crystal & symmetry & system & functional & remark & magnetic moment [μ_B/atom] & experiment \\
\hline
CrSSe & P3m1 & -4.5% equibiaxial strain in (0001) & LDA & - & 0.69 & - \\
Ta$_2$SnMnO$_8$ & C2/m & ferromagnetic (110) planes stacked antiferromagnetically & LDA+U & - & 0.00 & - \\
FeCaOS & Cmc2$_1$ & - & HSE06 & - & 0.00 & - \\
NbFeO$_4$ & Cmmm & - & r2SCAN & - & 0.00 & - \\
TiVHf$_2$O$_8$ & P-4m2 & - & PBE & - & 0.08 & - \\
Fe3Mn6GeSi2 & P-3m1 & - & PBEsol & - & 0.54 & - \\
CoCu2Ga & P4mm & on the lattice of CoCu2Al & WC & - & 0.06 & - \\
Co$_3$Ag & Pm-3m & - & PBE & - & 1.31 & - \\
VInSe$_4$ & P2/m & shear strain of +1.5% between the [001] and [010] directions & PBE+D3(BJ) & - & 0.07 & - \\
MoNiSr$_2$O$_6$ & Fm-3m & +2% equibiaxial strain in (001) & LDA & - & 0.20 & - \\
Eu2SeTe & P4/mmm & - & PBEsol & - & 3.48 & - \\
PtRhCo2 & P2/m & - & r2SCAN & - & 1.24 & - \\
SnFe$_4$Li$_3$O$_8$ & P-1 & - & r2SCAN & - & 0.05 & - \\
CoMnP & P-62m & +1.5% uniaxial strain along [1-100] & PBEsol & - & 0.98 & unstrained CoMnP (Pnma): net moment 1.01 μB/atom (from the magnetisation) \\
NiHg$_2$NaF$_7$ & Imma & - & PBE+U & - & 0.00 & - \\
TaCrSe$_4$ & - & freestanding sheet & PBE & - & 0.43 & - \\
cubic perovskite MnKF$_3$ & Pm-3m & - & PBEsol & not the ground state & 1.00 & - \\
Co$_7$Ir$_3$ & P3m1 & at p = 10 GPa & PBEsol & doubtful: the cell isn't fully relaxed & 0.98 & - \\
NiAgNa$_2$F$_6$ & P2$_1$/c & - & PBE+U & - & 0.10 & - \\
VTiO$_4$ & P2$_1$/c & +1% equibiaxial strain in (001) & LDA & - & 0.16 & - \\
CoPd & P-3m1 & - & PBE & not the ground state & 0.00 & CoPd (phase not stated): saturation moment per atom 1.16 μB \\
ZnMnO$_3$ & R32 & +1.5% equibiaxial strain in (0001) & LDA & - & 0.00 & - \\
Cr$_2$SrGe$_2$O$_8$ & P-3 & - & r2SCAN & - & 0.00 & - \\
NiCoO$_2$ & R-3m & +0.75% strain applied along the [0001] axis & PBEsol & - & 0.25 & - \\